Computed values

When monoclinic H2KO3PS (Cm, monoclinic) (+2% equibiaxial strain in (001)) is calculated with PBEsol, the strain energy Es is 2.110 meV/atom and the direction-averaged in-plane stress σip (positive for tension) is 1.441 GPa. We ran HSE06 on HfSn2PtS8 (P3m1) (+3.6% biaxial strain in the (0001) plane, other dimensions held) and found that its optical absorption threshold at 10 per micron is 2.149 eV, its 589 nm reflectivity is 30.86 %, its optical constant n at 589 nm is 3.448, its Im(ñ) at 589 nm is 0.404, its optical constant n at 193 nm is 2.445 and its Im(ñ) at 193 nm is 1.841. We ran r2SCAN+rVV10 on monoclinic Au8Fe3 (C2/m, monoclinic) (non-spin-polarized) (remark: doubtful: the average over energy may be far from the value at the Fermi level itself, and can even change the other way) and found that its DOS within ~0.4 eV of EF is 1.499 states/eV per atom. We ran MACE-MPA-0 (machine-learned potential) on trigonal Cd2P2Sr (P-3m1, trigonal) and found that its modulus of rigidity (Hill average) is 29.30 GPa, its isotropic Young's modulus in the Voigt–Reuss–Hill (VRH) scheme is 74.99 GPa, its C11 is 104.8 GPa, its C12 is 42.84 GPa, its C13 is 33.58 GPa and its C33 is 85.41 GPa. When tetragonal Mo6NbTi (P4/mmm, tetragonal) is calculated with PBEsol, the calculated energy gap is 0.00 eV. When tetragonal C2Fe2Sm (I4/mmm, tetragonal) (-1.5% equibiaxial strain in (100)) is calculated with v2-sregTM, the DOS within ~0.2 eV of EF is 1.102 states/eV per atom, the electron spin polarization in an energy window around EF is 54.22 % and the max. atomic spin moment ms is 5.303 Bohr magnetons. When triclinic AgCl3Sn (P1, triclinic) is calculated with MACE-MPA-0 (machine-learned potential), the incompressibility is 11 GPa. When RuCo3Ni2 (Amm2) is calculated with SevenNet-0 (machine-learned potential), the min. optical phonon freq. at Γ (imag. as negative) is 73.47 cm⁻¹. When tetragonal MgScSn6 (P4/mmm, tetragonal) is calculated with PET-OMat-S (machine-learned potential), the incompressibility is 56 GPa. We ran PBEsol on monoclinic AgAl5BaNi (C2/m, monoclinic) and found that its atomic volume is 19.1 Å3/atom. We ran PBEsol on tetragonal Co8Fe (I4/mmm, tetragonal) (uniaxial strain ∥ [110]: +2%, transverse dimensions constant) and found that its avg. NN distance rNN is 2.440 Å, its shortest Co–neighbor distance in the first coordination shell is 2.423 Å and its longest Co bond length in the first coordination shell is 2.522 Å. We ran PBEsol+D3 on Rb2MgCdF6 (Fm-3m) (-1% biaxial strain in the (001) plane) and found that its calculated energy gap is 5.00 eV. When Ba2Sn3Ge (Imm2) is calculated with PBEsol, the mass density is 5.962 g/cm³, the avg. NN distance rNN is 3.053 Å, the a-axis lattice constant is 4.803 Å, the lattice parameter b is 9.560 Å, the unit-cell parameter c is 8.534 Å and the mean distance d_avg of the 3 nearest atoms from the Sn site is 2.839 Å. When hexagonal iron carbodiimide (FeCN2) (P-6m2, hexagonal) is calculated with PBEsol, the DOS within ~0.4 eV of EF is 0.448 states/eV per atom and the max. atomic spin moment ms is 3.140 Bohr magnetons. When rhombohedral BiCa2O6Os (R-3, rhombohedral) is calculated with r2SCAN, the optical absorption threshold at 10 per micron is 1.929 eV, the 589 nm reflectivity is 23.87 %, the optical constant n at 589 nm is 2.764, the optical constant n at 193 nm is 1.863 and the Im(ñ) at 193 nm is 1.180. When Ce2CuRuSi2 (P-4m2) (+1.5% biaxial strain in the (001) plane) is calculated with PBEsol, the electron spin polarization in an energy window around EF is 41.04 %, the max. atomic spin moment ms is 0.435 Bohr magnetons, the strain energy Es is 2.723 meV/atom and the direction-averaged in-plane stress σip (positive for tension) is 1.597 GPa. When tetragonal NiPt3Si4Sr2 (P-4m2, tetragonal) is calculated with PBEsol (remark: without LO-TO splitting), the highest phonon wavenumber at q = 0 (without LO–TO splitting) is 337 cm⁻¹. When LaTaO4 (Pbca) is calculated with HSE06, the longest Ta bond length in the first coordination shell is 2.011 Å. When trigonal MgPbS3Sn (P3m1, trigonal) is calculated with GW (G0W0 from HSE06), the calculated energy gap is 0.65 eV. In experiments on C10H8 (P21/c), the optical gap is 3.9 eV (lowest singlet exciton). When monoclinic naphthalene (C10H8) (P21/c, monoclinic) is calculated with LDA, the calculated direct band gap is 3.068 eV. When trigonal NiRh5 (P-3m1, trigonal) is calculated with SevenNet-l3i5 (machine-learned potential), the C44 is 81.41 GPa, the ν_VRH is 0.337, the polycrystalline P-wave velocity is 5.738 km/s, the transverse wave speed cT in a polycrystalline solid is 2.847 km/s and the Debye temperature (elastic) is 396.1 K. We ran HSE06 on Al3B2Sb5 (I-4m2) (-1.5% biaxial strain in the (001) plane) and found that its lattice strain perpendicular to the (001) planes is 1.145 %. When orthorhombic SSeSn (Pccm, orthorhombic) is calculated with r2SCAN+D3(BJ), the energy difference ΔE with respect to the Ima2 arrangement having 71% dissimilar-atom pairs is 0.663 meV/atom. When Li6PO5I (F-43m) (+2% biaxial strain in the (001) plane) is calculated with r2SCAN, the strain energy Es is 2.859 meV/atom and the direction-averaged in-plane stress σip (positive for tension) is 2.443 GPa. We ran LMBJ on monoclinic HfMnO4 (P21/c, monoclinic) and found that its max. atomic spin moment ms is 2.528 Bohr magnetons. We ran PBEsol on rhombohedral Fe17Sc2 (R-3m, rhombohedral) and found that its formation energy from the elements is -0.02 eV/atom. We ran LDA on tetragonal GaPd6W (P4/mmm, tetragonal) (+2% equibiaxial strain in (100)) and found that its DOS within ~0.2 eV of EF is 0.717 states/eV per atom. When rhombohedral GeO8S2Sr (R-3m, rhombohedral) is calculated with r2SCAN, the mh* (harmonic average over directions) is 1.611 mₑ. When rhombohedral Co4Fe3 (R3, rhombohedral) is calculated with EAM (force field), the min. optical phonon freq. at Γ (imag. as negative) is 149.8 cm⁻¹. We ran TASK on monoclinic Ga2O7Si2 (C2/m, monoclinic) (uniaxial strain ∥ [001]: -3.6%, transverse dimensions constant) and found that its mh* (harmonic average over directions) is 1.646 mₑ. We ran SevenNet-0 (machine-learned potential) on tetragonal BaO6SrTaZr (P4/nmm, tetragonal) and found that its formation energy from the elements is -3.08 eV/atom. When cubic germanium diphosphide (GeP2) (Pa-3, cubic) is calculated with HSE06 (remark: doubtful: it includes the strain energy of another functional's geometry), the formation energy from the elements is 0.10 eV/atom.